First-principles data

formula; symmetry; system; functional; result; measured
ordered TaW₀.₅Mo₀.₅N₂; P3m1; at 8 gigapascals; DFT (r2SCAN); change in volume -2.105 %; -
NbVO₅ (niobium vanadium oxide); P4/nmm; -; DFT (LDA); theoretical smallest direct gap 1.585 eV; -
intermetallic TiIr₇; Fm3̄m; -; PET-OMat-S (machine-learned potential); "longitudinal speed of sound in a polycrystal 5.364 km/s; transverse speed of sound in a polycrystal 3.136 km/s; elastic Debye temperature 424.2 K"; -
intermetallic TaNi₇; Fm3̄m; -; DFT-PBEsol; volume 11.2 Å³/atom; -
intermetallic Nb₃Au; Pm3̄n; -; hybrid DFT (HSE06); bulk modulus 194 GPa; -
In₂SnN (indium tin nitride); P6₃/mmc; -; MACE-MPA-0 (machine-learned potential); formation energy 0.24 eV/atom; -
BaCuLuS₂Se; Cmcm; lattice fixed to that of BaLaCuS₂Se; vdW-DF2; theoretical smallest direct gap 1.319 eV; -
D019 Ir₃Mo; -; -1% isotropic strain within the (0001) plane; DFT-PBEsol; volume 14.0 Å³/atom; unstrained Ir3Mo (P63/mmc): volume = 14.29 Å³/atom (diffraction)
ordered Sc₄.₅Al₁.₅N; P3̄m1; at 16 gigapascals; MACE-MPA-0 (machine-learned potential); volume 16.3 Å³/atom; -
SrMgS₂ (strontium magnesium sulfide); Pmmn; -; DFT (LDA); theoretical band gap 2.20 eV; -
zirconium(IV) sulfide (ZrS₂); P6₃mc; -1% isotropic strain within the (0001) plane; MACE-MPA-0+D3(BJ) (machine-learned potential); volume 22.1 Å³/atom; -
elpasolite AlCs₂F₆K; Fm3̄m; -; DFT-PBEsol; volume 17.2 Å³/atom; -
Nb₂ReS₄Se₂; P3m1; -; rVV10; "density 5.843 g/cm³; mean distance to the nearest neighbour 2.519 Å; lattice constant a 3.390 Å; lattice constant c 18.80 Å; mean distance from the Nb site to its 6 nearest neighbours 2.507 Å"; -
intermetallic Ti₂WSn; Cmcm; -; DFT-PBEsol; formation energy -0.30 eV/atom; -
Nb4PbC2; R-3m; -; HSEsol; volume 15.0 Å³/atom; -
CaMnO3; Cmcm; -; DFT-PBEsol; volume 16.0 Å³/atom; -